DFT results

Formula	Space group	System	Theory	Remark	Result	expt.
ordered W<sub>0.5</sub>Mo<sub>0.5</sub>SSe	P3m1	-	optB88-vdW	-	formation energy from the elements -0.81 eV atom⁻¹	-
ordered Sn<sub>0.5</sub>Si<sub>0.5</sub>O<sub>2</sub>	Cmmm	(001)-plane biaxial strain: +2.4%, cell clamped out of plane	PET-OMAD-S (machine-learned potential)	-	strain energy 16.92 meV atom⁻¹; average of the two in-plane principal stresses (tension taken as positive) 10.57 GPa	-
Nb<sub>3</sub>Ag<sub>2</sub>S<sub>6</sub>Te	Amm2	under biaxial strain of +3% in the (001) plane	r²SCAN	-	DOS near E<sub>F</sub> (about ±0.4 eV) 0.377 states/eV per atom; strain energy 18.74 meV atom⁻¹; average of the two in-plane principal stresses (tension taken as positive) 4.809 GPa	-
InGaAlP3	P3m1	-	GGA-PBEsol	-	elastic stiffness c13 42.27 GPa; elastic stiffness c33 156.1 GPa; elastic stiffness c44 36.97 GPa; Poisson's ratio from the Hill-averaged bulk and shear moduli 0.271; theoretical Vickers hardness (H<sub>v</sub>, empirical model) 6.341 GPa; polycrystalline longitudinal elastic wave velocity v<sub>l</sub> 5.901 km s⁻¹	-
monoclinic MnSb2S4	C2/m	-	HSEsol	-	magnetic moment 0.71 μ_B/atom	-
Si2GeSn	Pmma	+1.6% uniaxial strain along [100]	DFT-LDA	-	cell parameter a 4.065 Å; b-axis lattice constant 4.045 Å; cell length c 11.45 Å; crystallographic density D<sub>x</sub> 4.365 g/cm³; mean NN distance 2.443 Å; shortest Si nearest-neighbour distance 2.390 Å	-
ordered LiCl<sub>0.5</sub>Br<sub>0.5</sub>	R-3m	shear strain of +1.5% between the [1-100] and [0001] directions	GGA-PBE	-	mean NN distance 2.623 Å; shortest Cl nearest-neighbour distance 2.598 Å; maximum first-shell bond length around chlorine 2.632 Å	-
Fe	I4/mmm	under biaxial strain of -2.4% in the (110) plane	GGA-PBE	-	DOS near E<sub>F</sub> (about ±0.4 eV) 1.319 states/eV per atom; highest Γ-point phonon frequency of the simulation cell 276.1 cm-1; largest single-site spin moment (m<sub>max</sub>) 1.448 Bohr magnetons; strain energy 9.050 meV atom⁻¹; average of the two in-plane principal stresses (tension taken as positive) -6.020 GPa	unstrained Fe (γ, Fm-3m): ordered moment = 0.7 μB (for Fe, neutron diffraction)
14H-SiC	-	-	GGA-PBEsol	-	cell volume per atom 10.4 Å3/atom	volume = 10.35 Å³/atom (diffraction)
MgGeP<sub>2</sub>	Pna2<sub>1</sub>	-	MS2	-	harmonic mean of the directional hole effective masses 0.398 m0	-
Hf<sub>2</sub>Ba<sub>2</sub>SiCl<sub>5</sub>	Immm	-	PET-OMAD-S (machine-learned potential)	-	VRH shear modulus G 8.61 GPa; VRH Young's modulus 24.05 GPa	-
Hf4C3N	Cmmm	-	PET-OMAD-S (machine-learned potential)	-	VRH shear modulus G 169.9 GPa; VRH Young's modulus 412.5 GPa	-
ordered Ga<sub>0.2</sub>Al<sub>0.8</sub>As	Imm2	+0.5% axial strain in the [001] direction	DFT-LDA	-	cell parameter a 3.985 Å; b-axis lattice constant 19.91 Å; cell length c 5.662 Å; crystallographic density D<sub>x</sub> 4.084 g/cm³; mean NN distance 2.441 Å; shortest Al nearest-neighbour distance 2.444 Å	-
LiPO<sub>2</sub>	R-3m	-	MACE-MPA-0 (machine-learned potential)	without LO-TO splitting	highest Γ-point phonon frequency 496 cm-1	-
westerveldite (FeAs)	-	(100)-plane biaxial strain: +1.5%, cell clamped out of plane	LAK	-	largest single-site spin moment (m<sub>max</sub>) 2.056 Bohr magnetons	unstrained FeAs (MnP type, Pnma): ordered moment = 0.5 μB (for Fe, double-helical magnetic order)
Ga<sub>3</sub>P<sub>2</sub>Sb	P3m1	-	GGA-PBEsol	-	formation energy from the elements -0.24 eV atom⁻¹	-
ordered Hf<sub>0.75</sub>Zr<sub>0.25</sub>O<sub>2</sub>	Amm2	shear strain of +3.38% between the [010] and [100] directions	PET-OMAD-S (machine-learned potential)	-	strain energy 6.672 meV atom⁻¹; tangential stress 5.779 GPa	-
gamma′-Fe<sub>4</sub>C	Pm-3m	+0.8% axial strain in the [110] direction	GGA-PBE	-	cell volume per atom 10.7 Å3/atom	-
inverse perovskite BaLiF<sub>3</sub>	-	shear strain of +3% between the [110] and [001] directions	GW (G₀W₀@PBE)	-	calculated minimum vertical band gap 9.795 eV	unstrained BaLiF3 (Pm-3m): band gap = 9.8 eV
Rh<sub>11</sub>Fe<sub>4</sub>Y<sub>5</sub>B<sub>4</sub>	P4/mmm	-	GGA-PBE	-	largest single-site spin moment (m<sub>max</sub>) 1.950 Bohr magnetons	-
ordered Mg<sub>0.375</sub>Hg<sub>0.375</sub>Zn<sub>0.25</sub>S	C2/m	-	GGA-PBE	-	harmonic mean of the directional hole effective masses 0.622 m0	-
NbYO<sub>4</sub>	P2/c	under biaxial strain of +1% in the (010) plane	GGA-PBEsol	-	strain energy 2.269 meV atom⁻¹; average of the two in-plane principal stresses (tension taken as positive) 3.212 GPa	-
B2 MnAu	-	-	GGA-PBEsol	not the ground state; without LO-TO splitting	highest Γ-point phonon frequency 178 cm-1	-
ZnPdBaAs<sub>2</sub>	C2/m	-	PW91	-	DOS near E<sub>F</sub> (about ±0.2 eV) 0.458 states/eV per atom	-
FeSi-type RuSi	P213	-	HSE06@PBE	doubtful: the step to a band edge, which was taken from another method's bands, may not hold here	calculated minimum vertical band gap 0.409 eV	band gap = 0.31 eV (activated resistivity)
Ga<sub>3</sub>In<sub>3</sub>S<sub>2</sub>Se<sub>4</sub>	Cm	-	r2SCAN+D3(BJ)	-	shortest Se nearest-neighbour distance 2.431 Å; maximum first-shell bond length around selenium 2.633 Å	-
K2WAgBr6	Fm-3m	at 2 GPa	vdW-DF-C09	-	cell volume per atom 27.8 Å3/atom	-
TiSn3S8	R-3m	+1% uniaxial strain along [11-20]	GGA-PBEsol	-	cell volume per atom 22.3 Å3/atom	-
Cr<sub>3</sub>Al<sub>4</sub>C<sub>6</sub>	R-3m	-	GGA-PBE	-	DOS near E<sub>F</sub> (about ±0.4 eV) 0.397 states/eV per atom; spin polarization ratio near the Fermi energy 39.75 %; largest single-site spin moment (m<sub>max</sub>) 1.925 Bohr magnetons	-
Al<sub>2</sub>NiTa	I4/mmm	under 6 GPa pressure	GGA-PBEsol	-	change in cell volume -3.506 %	-
NiCo<sub>2</sub>	P-3m1	-	vdW-DF-C09	doubtful: it includes the strain energy of another functional's geometry	formation energy from the elements 0.00 eV atom⁻¹	-
ordered Hf<sub>0.5</sub>Ti<sub>0.5</sub>N	P4/mmm	[110] axis strained by +1.6%, remaining dimensions unchanged	GGA-PBEsol	-	frequency of the lowest Γ-point optical mode (negative values denote imaginary frequencies) 196.5 cm-1	-